Computed values

DFT-PBE run on In3Sc2YN6 [Cm], -2.4% biaxial strain parallel to (001) finished: computed E_g = 1.52 eV
Stillinger-Weber (force field) run on Zn3HgTe4 [Amm2] finished: V/N = 29.6 Å³ per atom
DFT-PBEsol run on AuCuSb [Pmm2], -1.5% biaxial strain in the (001) plane finished: longest center-to-vertex distance in the Au coordination polyhedron = 2.988 Å, relative change in the (001) interplanar spacing = 2.238 %
DFT-PBEsol run on Hf2ScLaO7 [C2], uniaxial ε_[010] = +1.6%, ε_⊥ = 0 finished: harmonic mean of the directional hole effective masses = 1.528 m_e, elastic strain energy = 0.741 meV atom⁻¹, uniaxial stress (+ tensile, − compressive) = 1.323 GPa
DFT-r2SCAN run on hcp La [P63/mmc], +0.8% biaxial strain in the (0001) plane finished: V/N = 38.4 Å³ per atom [expt.: unstrained La (Fm-3m): volume 37.03 Å³/atom (diffraction)]
DFT-PBEsol run on TiHfN2 [P-6m2], -3% biaxial strain in (10-10), no Poisson relaxation finished: average nearest-neighbor distance = 2.138 Å, d_min(N–first shell) = 2.117 Å, longest center-to-vertex distance in the N coordination polyhedron = 2.204 Å
r2SCAN+rVV10 run on chromium nitride [I4/mmm] finished: electronic DOS in a window of about ±0.2 eV centered on the Fermi energy = 0.600 states/eV per atom, ⟨v_F⟩ = 3.292 10⁵ m/s
DFT (LDA) run on Sn6CuTi10 [P-31m], strained +1.5% in shear between [1-100] and [11-20] finished: computed E_g = 0.00 eV
DFT-PBE run on CuNb2 [P4/mmm], in the Ga2Cu lattice finished: electronic DOS in a window of about ±0.2 eV centered on the Fermi energy = 0.741 states/eV per atom, ⟨v_F⟩ = 4.265 10⁵ m/s
DFT-PBE run on TaNi2 [I4/mmm], +1.5% biaxial strain in the (100) plane (remark: without LO-TO splitting) finished: highest optical phonon frequency at Γ = 235 cm-1
HSE06@PBE run on SnSSe [P21/m] finished: computed E_g = 1.41 eV [expt.: SnSSe (alloy, P-3m1): band gap 1.59 eV (nanostructure, diffuse reflectance)]
DFT-PBE run on Ga2ScYN4 [Cm], under an applied pressure of 3 GPa finished: V/N = 11.6 Å³ per atom